Cs2MoOBr5 in I4mm | DFT-PBEsol | volume per atom: 32.9 A^3/atom
MgCu2HfTe4 in I-42m | DFT-PBEsol | volume per atom: 29.1 A^3/atom
ZnBiBr in Cmcm | HSE06+D3(BJ) | volume per atom: 29.9 A^3/atom
HfSi in P63/mmc | SevenNet-l3i5 (machine-learned potential) | volume per atom: 24.2 A^3/atom; vs measured: HfSi (Pnma): volume = 16.97 Å³/atom (diffraction)